First-principles data

ilmenite-type MnSnO3 in R-3, +1.5% uniaxial strain along [1-100], other dimensions held
functional: GGA-PBEsol
largest spin moment on one atom: 4.312 μB
energy relative to the unstrained cell: 2.050 meV/atom
uniaxial stress, positive in tension: 3.941 GPa

WZ aluminum arsenide, -0.75% [1-100] uniaxial strain
functional: GFN1-xTB (tight binding)
energy relative to the unstrained cell: 0.282 meV/atom
uniaxial stress, positive in tension: -0.566 GPa

ZnO (zinc oxide)
functional: HSE06@PBE
theoretical band gap: 2.52 eV
measured: band gap 3.3 eV (298 K)

rhodochrosite (MnCO3) in R-3c, +0.5% uniaxial strain along [11-20]
functional: PET-OMat-S (machine-learned potential)
volume: 10.8 Å³/atom
measured: unstrained MnCO3 (R-3c): volume 10.28 Å³/atom (diffraction)

Sr2ZnOsO6 in P4/mmm
functional: PET-OMat-S (machine-learned potential)
bulk modulus: 116 GPa

CaLiP in P-62m
functional: GGA-PBEsol
electron effective mass: 0.35 m_e

LiO<sub>4</sub>Cl in Cmcm
functional: MACE-MPA-0 (machine-learned potential)
formation energy: -0.73 eV/atom
measured: LiO4Cl (Pnma): formation enthalpy -380.3 kJ/mol (powder, 298.15 K, solution calorimetry)

ReNbS<sub>4</sub> in P-6m2
functional: LDA
volume: 17.2 Å³/atom

ordered YNi<sub>4</sub>Ga<sub>0.5</sub>Al<sub>0.5</sub> in Cmmm, biaxially strained by +1% in the (010) plane, cell otherwise fixed
functional: GGA-PBEsol
density of states within about 0.4 eV of the Fermi level: 0.682 states/eV per atom
energy relative to the unstrained cell: 3.081 meV/atom
mean in-plane stress, positive in tension: 3.521 GPa

TiTaMo6 in P4/mmm, +2% uniaxial strain along [100]
functional: GGA-PBE
volume: 16.1 Å³/atom

TaPb<sub>2</sub>FeO<sub>6</sub> in Fm-3m
functional: r²SCAN
remark: not the ground state
theoretical band gap: 1.27 eV

GaB<sub>4</sub>N<sub>3</sub>As<sub>2</sub> in Cm
functional: GFN1-xTB (tight binding)
remark: doubtful: it relaxed to a cell whose proportions differ from the given one's by over 8%
electron effective mass: 1.01 m_e